Calculated properties

| formula | symmetry | system | method | remark | average volume per atom [A^3/atom] | measured |
|---|---|---|---|---|---|---|
| Pt2Ni3IrAl6 | Amm2 | - | PET-OMat-S (machine-learned potential) | - | 13.2 | - |
| Cu4HF3 | Pm-3m | - | DFT-PBEsol | - | 10.6 | - |
| niobium(V) chloride | P6_3/mmc | - | MACE-MPA-0+D3(BJ) (machine-learned potential) | - | 32.4 | NbCl5 (C2/m): volume 26.88 Å³/atom (diffraction) |
| Ni3Cu5 | P4mm | +1% uniaxial strain along [110] | DFT-PBEsol | - | 11.0 | - |
| SnWS2Se2 | P-3m1 | - | r2SCAN+rVV10 | - | 21.9 | - |
| Mo4Mn5CrCo2 | C2/m | - | PET-OMat-S (machine-learned potential) | - | 12.3 | - |
| ZrPd6Ga | Amm2 | +1.5% biaxial strain in the (001) plane | DFT-r2SCAN | - | 15.6 | - |
| Pd5PbP | P4/mmm | - | DFT (LDA) | - | 15.4 | - |
| Zr2CdN | Cmcm | - | DFT-r2SCAN | - | 17.0 | - |
| TiW3Co8 | P-4m2 | - | DFT-PBEsol | - | 11.7 | - |
| HfPdSb | P-62m | - | CHGNet 0.3.0 (machine-learned potential) | - | 19.5 | - |
| tetradymite-type Bi2Te2Se | R-3m | - | PET-MAD-S 1.6+D3(BJ) (machine-learned potential) | - | 32.6 | - |
| SrRuFeO6 | P-31c | - | DFT-PBEsol | doubtful | 12.8 | - |
| ordered BiSeI0.5Cl0.5 | P3m1 | - | PET-MAD-S 1.6+D3(BJ) (machine-learned potential) | - | 31.9 | - |
| LuHBrI | P-3m1 | - | optB88-vdW | - | 23.0 | - |
| CrNiCo4Al2 | R-3m | - | DFT-r2SCAN | - | 11.2 | - |
| CuS2O7 | P-1 | - | DFT-r2SCAN | - | 13.5 | - |
| MnNi3 | Pmmn | - | DFT-PBEsol | - | 10.8 | MnNi3 (Pm-3m): volume 11.60 Å³/atom (diffraction) |
| Mg2SiS4 | P-3m1 | +1% uniaxial strain along [11-20] | DFT-HSE06 | - | 20.0 | - |
| C3Si | Pmma | +1.5% biaxial strain in the (001) plane | DFT-r2SCAN | - | 8.2 | - |
| InBiSe2 | P4/mmm | - | DFT (LDA) | - | 26.0 | - |
| VWGe4 | C2/m | -1.6% biaxial strain in the (100) plane | PET-MAD-S 1.6 (machine-learned potential) | - | 14.3 | - |
| PdPt3Se8 | R-3 | +1.6% biaxial strain in the (0001) plane | DFT-HSE06 | - | 19.9 | - |
| TaMnSe5 | P2_1/m | spins alternating (010) planes | r2SCAN+rVV10 | - | 22.0 | - |